Computed values

When LaCuOS in P4/nmm is calculated with r2SCAN+D3, the formation energy per atom is -2.29 eV atom⁻¹.
We ran HSE06+D3 on chalcopyrite AgGaSe2 in I-42d and found that its lattice parameter a is 5.946 Å and its unit cell dimension c is 10.843 Å. In experiments on AgGaSe2 (I-42d), a = 5.99 Å (298 K).
We ran r2SCANh on BIBO (BiB3O6) and found that its compression modulus is 53 GPa. In the lab, BiB3O6 (C2) shows a bulk modulus of 38 GPa (high-pressure powder XRD).
When avicennite (Tl2O3) is calculated with MS2, the formation energy per atom is -0.68 eV atom⁻¹. As measured, Tl2O3 (Ia-3) has a formation enthalpy of -390.6 kJ/mol (298 K).
When pyrochlore Yb2Ti2O7 is calculated with r2SCANh, the volume is 11.3 Å³/atom. Experimentally, Yb2Ti2O7 (Fd-3m) has a volume of 11.48 Å³/atom (293 K, diffraction).
We ran r2SCAN meta-GGA on BN in F-43m and found that its elastic modulus C33 is 824 GPa, its elastic modulus C44 is 467 GPa and its elastic modulus C66 is 467 GPa. As measured, it has a C44 of 480 GPa.
We ran MS2 on SnNb2O6 in C2/c and found that its lattice parameter a is 17.146 Å, its b lattice parameter is 4.887 Å, its unit cell dimension c is 5.588 Å and its interaxial angle β is 91.47 °. Experiment gives SnNb2O6 (C2/c) a = 17.12 Å (film, 20 nm, X-ray diffraction, on the paper's own axes).
When L12 NbRh3 is calculated with vdW-DF-cx, the lattice parameter a is 3.853 Å. Experimentally, it has a = 3.865 Å (diffraction).
We ran RPBE on β-MnB and found that its lattice parameter a is 5.495 Å, its b lattice parameter is 2.997 Å and its unit cell dimension c is 4.141 Å. Measurements on it find a = 5.58, b = 2.98, c = 4.15 Å (room-temperature XRD, on the paper's own axes).
When tetragonal KO2 in I4/mmm is calculated with vdW-DF-cx, the formation energy per atom is -0.97 eV atom⁻¹. In experiments on it, the formation enthalpy is -561 kJ/mol for K2O4 (298.15 K).
We ran vdW-DF3-opt2 on galenobismutite (PbBi2S4) and found that its formation energy per atom is -0.48 eV atom⁻¹.
We ran r2SCAN meta-GGA on zircon-type YAsO4 in I41/amd and found that its formation energy per atom is -2.62 eV atom⁻¹.
We ran HSEsol on zincblende AlN and found that its transverse optical phonon frequency at the Γ point is 673 1/cm. In the lab, it shows a zone-centre TO phonon of 655 cm⁻¹ (zincblende).
We ran rVV10 on LiCrGe2O6 in P21/c (remark: in its own antiferromagnetic order) and found that its net spin moment is 0.00 μB/atom.
When scheelite-type BaMoO4 in I41/a is calculated with r2SCAN meta-GGA, the lattice parameter a is 5.615 Å and the unit cell dimension c is 12.761 Å. When BaMoO4 (I41/a) is measured, a = 5.62, c = 12.82 Å (scheelite, X-ray diffraction).
When NaCl-type CeN is calculated with HSE06+D3, the spin magnetic moment of Ce is 0.89 Bohr magnetons.
When Tl2BiP2S7 in C2/c is calculated with vdW-DF-cx, the lattice parameter a is 22.937 Å, the b lattice parameter is 6.659 Å, the unit cell dimension c is 18.333 Å and the interaxial angle β is 121.26 °.
When SrMg3SiN4 in I41/a is calculated with revPBE+D3, the theoretical band gap is 2.73 eV. As measured, it has an optical gap of 3.9 eV (tetragonal, UCr4C4-type).
When Li2In2SiS6 in Cc is calculated with r2SCAN meta-GGA, the formation energy per atom is -1.04 eV atom⁻¹.
We ran DFT (PBE) on MgO in Fm-3m and found that its theoretical direct gap Eg^dir is 4.45 eV. Measurements on MgO (Fm-3m) find a band gap of 7.8 eV (rock-salt, approximate).
We ran RPBE on BaMn2Sb2 in I4/mmm and found that its volume is 28.5 Å³/atom.
When ZnTa2O6 in P42/mnm is calculated with PBE+D3, the static dielectric constant ε0 is 42.0. In the lab, ZnTa2O6 (Pbcn) shows a static permittivity of 38 (ceramic, 298 K).
We ran HSEsol on zircon-type DyVO4 (remark: 4f levels left out) and found that its theoretical band gap is 4.58 eV. In the lab, it shows an optical gap of 3.72 eV (roughly, at an unstated temperature, by diffuse reflectance, on a polycrystal).
We ran PBE+D3 on W5B21 in P63/m and found that its compression modulus is 295 GPa.
We ran optB88-vdW on K2Mg(CO3)2 in R-3m and found that its elastic modulus C33 is 66.1 GPa, its elastic modulus C44 is 9.5 GPa and its elastic modulus C66 is 60.5 GPa.
When CsErZnSe3 in Cmcm is calculated with PBE0, the volume is 30.4 Å³/atom. In the lab, CsErZnSe3 (Cmcm) shows a volume of 29.45 Å³/atom (153 K, diffraction).
We ran BEEF-vdW on C15 LaRu2 in Fd-3m and found that its volume is 19.4 Å³/atom. Experimentally, it has a volume of 19.10 Å³/atom (diffraction).
When HoMnO3 in P63cm is calculated with PBE+U, the compression modulus is 148 GPa.
When Fe2GeO4 in Fd-3m (on the r2SCAN+U structure) is calculated with HSE06 hybrid DFT, the theoretical band gap is 2.20 eV. When it is measured, the optical gap is 2.3 eV (spinel, single crystal, approximate, optical absorption edge).
We ran an optimally tuned hybrid with spin-orbit coupling on NaYTe4O10 in P42/nbc (structure relaxed at the r²SCAN level) and found that its theoretical direct gap Eg^dir is 5.38 eV.
When δ-TiH2 in Fm-3m is calculated with revPBE, the net spin moment is 0.03 μB/atom.
We ran PBE+D3 on BaY2ZnO5 in Pnma and found that its lattice parameter a is 12.320 Å, its b lattice parameter is 5.707 Å and its unit cell dimension c is 7.074 Å. In experiments on it, a = 7.07, b = 12.337, c = 5.709 Å (orthorhombic green phase (BaY2CuO5 type), (Pbnm setting, x-ray powder Rietveld refinement, on the paper's own axes).